Task: estimate the HSE06 hybrid DFT result for orthorhombic K$_{2}$NaAlO$_{3}$ (space group Cmme).
Answer: calculated band gap 4.76 eV

Q: What does r²SCANh give for cubic ordered Mg$_{0.25}$Cd$_{0.75}$S (space group P-43m)?
A: The calculated band gap is 2.71 eV.

Task: estimate the HSE06 with spin-orbit coupling result for orthorhombic CuCdAlS$_{3}$ (space group C222$_{1}$).
Answer: calculated band gap 2.41 eV

Q: What does HSE06 hybrid DFT give for rhombohedral Y$_{3}$InO$_{6}$ (space group R-3)?
A: The calculated band gap is 5.20 eV.
Measurements on Y1.5In0.5O3 (alloy, Ia-3) find a band gap of 4.7 eV (film, UV-vis transmission).